Ba₅P₄ [Pnma], +1.6% axial strain in the [001] direction by vdW-DF-cx -> computed Eg (direct) 1.062 eV
anatase TiO₂ [I4₁/amd], (100) plane strained biaxially by -3%, remaining dimensions unchanged by HSEsol -> computed Eg (direct) 4.058 eV; vs lab value: unstrained TiO2 (anatase, I41/amd): smallest direct gap 3.5 eV
AlGa₂N₃ [Imm2], (001) plane strained biaxially by +1.5%, remaining dimensions unchanged by rev-vdW-DF2 -> computed Eg (direct) 2.199 eV; vs lab value: AlGa2N3 (alloy, P63mc): band gap 4.09 eV (film, photoluminescence peak)
InF3 [R-3c] by GW (G₀W₀@PBE) -> computed Eg (direct) 7.470 eV; vs lab value: band gap 8.2 eV